DFT results

DFT (r2SCAN) gives beta-K2SO4-type thallium(I) selenate a formation energy per atom of -0.9 eV atom⁻¹. When it is measured, the formation enthalpy is -151 kcal/mol (298 K).

HSE06+D3 predicts that orthorhombic HgZn2Te3 (Imm2) has a calculated minimum direct band gap of 1.51 eV, a calculated SOC-corrected band gap of 1.22 eV, a density of 6.74 g/cm³ and an energy above the convex hull of competing phases of 4 meV atom⁻¹.

RPBE predicts that a (11-21)-oriented hexagonal Y3Pt2In3 surface (P-62m) has a H adsorption energy (RPBE) of -0.38 eV.

DFT (r2SCAN) gives orthorhombic LaNiAg (Pnma) a G of 24 GPa and a Young's modulus (Y) of 64 GPa.

r2SCAN+rVV10 predicts that rhombohedral LaBi3Te6 (R3m) has a G of 17 GPa and a Young's modulus (Y) of 44 GPa.

DFT (r2SCAN) gives ZnAlAsSe (R3m) an electronic contribution to the dielectric constant from r2SCAN of 7.33.

HSEsol predicts that cubic Pb15CdTe16 (Im-3m) has a V/N of 33 Å³ per atom.

hybrid DFT (HSE06) gives AgO (P21/c) a V/N of 14 Å³ per atom. Experimentally, AgO (P21/c) has a volume of 13.33 Å³/atom (diffraction).

DFT (r2SCAN) gives triclinic Rb24Pb7RuF48 (P-1) a V/N of 20 Å³ per atom.

band alignment in G0W0 (on r2SCAN's bands) gives the (010) surface of Mg2InSbN4 (Pmn21) an ionisation potential of the most stable crystal face from one-shot GW of 6.25 eV and a depth of the G0W0 quasiparticle conduction band edge below the vacuum level of 3.70 eV.

hybrid DFT (HSE06) gives monoclinic Gd12Nb3PO28 (C2/m) a calculated Eg of 4.2 eV.

the study of adsorption in HSE06 (starting from r2SCAN+rVV10's structures) gives a (112)-oriented tetragonal ordered Mg0.5Zn0.5Se surface (P-4m2) a ΔE_O* (HSE06) of 1.49 eV, a ΔE_S* (HSE06) of 0.64 eV and a HSE06 adsorption energy of O relative to that of S of 0.85 eV.

r2SCAN+rVV10 predicts that CuAu-type copper indium diselenide has a G of 23 GPa and a Young's modulus (Y) of 61 GPa. Measurements on CuInSe2 (I-42d) find a shear modulus of 21.81 GPa (polycrystal, 295 K, from pulse-echo speeds of sound). Measurements on CuInSe2 (chalcopyrite, I-42d) find a Young's modulus of 68.8 GPa (ultrasound).

an optimally tuned hybrid with spin-orbit coupling predicts that CuAu-type AIS has a calculated Eg of 1.6 eV. In experiments on AgInS2 (phase not stated), the band gap is 1.9 eV.

DFT (r2SCAN) gives tetragonal TaPt6Zn (P4/mmm) a G of 97 GPa and a Young's modulus (Y) of 258 GPa.

hybrid DFT (HSE06) predicts that orthorhombic BiCdS2Cl (Pnma) has a calculated Eg of 2.8 eV.